First-principles data

rhombohedral GaB4P4As (#160) was studied in SevenNet-0 (machine-learned potential), where its lowest optical phonon at the zone centre (negative if imaginary) equals 68.49 cm⁻¹.
zinc-blende InAs (#216) (+1.5% uniaxial deformation along [111], cell otherwise fixed) was studied in DFT-PBE, where its energy relative to the unstrained cell equals 1.837 meV/atom and its uniaxial stress, positive in tension equals 1.349 GPa.
Within AM05, cubic BaAgF3 (#221) is found to have a volume of 18.5 Å³/atom.
Within DFT (LDA), orthorhombic VNbP2 (#44) (remark: doubtful) is found to have a density of states within about 0.2 eV of the Fermi level of 0.243 states/eV per atom.
GeSi2C2 (R3m) was studied in DFT (LDA) (remark: doubtful: it includes the strain energy of another functional's geometry), where its energy of formation equals 0.62 eV/atom.
A sheet of Sb2S3 (+0.75% biaxial strain in its plane) was studied in DFT-PBEsol, where its ionization energy equals 5.40 eV.
alpha-Ti (P63/mmc) was studied in rev-vdW-DF2, where its lowest optical phonon at the zone centre (negative if imaginary) equals 110.2 cm⁻¹.
Within DFT-PBE, monoclinic Zr2PbBaO6 (#8) is found to have an energy relative to the Amm2 structure of 0.01 meV/atom.
Within PBE+D3, Cd2SeTe (P3m1) (-0.8% biaxial strain in the (0001) plane) (remark: without LO-TO splitting) is found to have a top optical phonon of 178 cm-1.
cubic MnCrLa2S6 (#225) was studied in DFT (LDA), where its density of states within about 0.2 eV of the Fermi level equals 0.330 states/eV per atom, its spin polarisation near the Fermi level equals 62.55 % and its largest spin moment on one atom equals 3.463 μB.
Within spline MEAM (force field), Si-XII (remark: doubtful: this method may have relaxed the cell to another structure than the given one; without LO-TO splitting) is found to have a top optical phonon of 584 cm-1. In the lab, Si (diamond, Fd-3m) shows a highest zone-centre phonon of 520.2 cm⁻¹ (single crystal, 298 K, Raman scattering).
BaSrF2Cl2 (Imma) (+1.5% uniaxial strain along [001], other dimensions held) was studied in HSE06@PBE, where its calculated band gap equals 7.10 eV.
monoclinic Ge3Si3N8 (#6) (uniaxial [100] strain of +0.5%) was studied in DFT-PBE, where its lattice constant a equals 7.912 Å, its lattice constant b equals 3.015 Å, its lattice constant c equals 7.898 Å, its density equals 4.218 g/cm³, its mean distance to the nearest neighbour equals 1.781 Å and its shortest distance from Si to its first shell of neighbours equals 1.743 Å.
tetragonal TaYO4 (#115) (at a pressure of 4.5 GPa) was studied in GW (G₀W₀@PBE), where its calculated smallest direct gap equals 4.297 eV. As measured, TaYO4 (C2/c) at ambient pressure has a band gap of 5.0 eV (transmittance).
Within HSE06@PBE, trigonal Mg2GeO4 (#164) (-0.5% equibiaxial strain in (0001)) is found to have a calculated smallest direct gap of 5.139 eV. In the lab, Mg2GeO4 (spinel, Fd-3m) shows an optical gap of 5.1 eV (film, spectroscopic ellipsometry).
Within PBE+D3(BJ), tetragonal ZnBa3P2S (#123) is found to have a lowest optical phonon at the zone centre (negative if imaginary) of 24.14 cm⁻¹.
Within hybrid DFT (HSE06), cubic ScN (#225) (using the InN cell parameters) is found to have a calculated band gap of 1.10 eV. Experimentally, unstrained ScN (rock salt, Fm-3m) has a band gap of 1.2 eV (ARPES).
Within revPBE, orthorhombic AlGa3P2Sb2 (#38) is found to have an energy of formation of -0.26 eV/atom.
Within DFT-PBEsol, monoclinic AlGa2PAs2 (#8) (+2% equibiaxial strain in (001)) is found to have a calculated smallest direct gap of 0.971 eV.
4H-Cu was studied in MACE-MPA-0 (machine-learned potential), where its lowest optical phonon at the zone centre (negative if imaginary) equals 75.36 cm⁻¹.
TiIrSi2 (P4/mmm) was studied in DFT-PBEsol, where its density of states within about 0.2 eV of the Fermi level equals 0.521 states/eV per atom and its mean Fermi velocity equals 4.270 10⁵ m/s.
B2 AlRh (#221) was studied in DFT-PBE, where its density of states within about 0.2 eV of the Fermi level equals 0.278 states/eV per atom, its mean Fermi velocity equals 5.491 10⁵ m/s, its shear modulus (Hill average) equals 92.75 GPa, its Young's modulus (Hill average) equals 240.1 GPa, its elastic constant C11 equals 290.5 GPa and its elastic constant C12 equals 146.3 GPa.
Within LAK, Ba2LaRuO6 (P-1) is found to have a volume of 16.2 Å³/atom. In the lab, Ba2LaRuO6 (P-1) shows a volume of 15.59 Å³/atom (diffraction).
Within SevenNet-0 (machine-learned potential), orthorhombic Ni3Pd (#47) (remark: without LO-TO splitting) is found to have a top optical phonon of 267 cm-1.
PbSc2ZrO6 (R32) was studied in MACE-MPA-0 (machine-learned potential), where its lowest optical phonon at the zone centre (negative if imaginary) equals -253.8 cm⁻¹.
SnSi5C6 (C2) (+2.4% biaxial strain in the (100) plane) was studied in DFT (r2SCAN), where its lattice constant a equals 9.939 Å, its lattice constant b equals 4.575 Å, its lattice constant c equals 6.470 Å, its density equals 3.950 g/cm³, its mean distance to the nearest neighbour equals 1.920 Å and its shortest distance from C to its first shell of neighbours equals 1.892 Å.
Ba2SnTi3O9 (P4/mmm) was studied in DFT-PBEsol, where its density equals 6.130 g/cm³, its mean distance to the nearest neighbour equals 2.128 Å, its lattice constant a equals 3.949 Å, its lattice constant c equals 11.83 Å and its mean distance from the Sn site to its 12 nearest neighbours equals 2.767 Å.
Within PBE+D3(BJ), hexagonal MoSeTe (#187) (remark: doubtful) is found to have a mean electron mass of 0.47 m_e.
Within DFT (r2SCAN), V3GeTe5Se (Fmm2) (remark: doubtful: it includes the strain energy of another functional's geometry) is found to have an energy of formation of -0.28 eV/atom.
Within DFT-PBEsol, tetragonal BaFCl (#129) (-0.5% equibiaxial strain in (100)) is found to have a hole mass (harmonic mean over directions) of 1.383 m_e, an energy relative to the unstrained cell of 0.422 meV/atom and a mean in-plane stress, positive in tension of -0.428 GPa.
Within MS2, BaTiO3 (Pm-3m) (on the lattice of SrTiO3) is found to have a calculated band gap of 2.27 eV. As measured, unstrained BaTiO3 (Pm-3m) has a band gap of 3.41 eV (thermal gap from high-temperature equilibrium conductivity (above 600 C), conductivity minimum vs PO2).
rhombohedral InLiPI (#160) was studied in DFT-PBEsol, where its mean electron mass equals 0.40 m_e.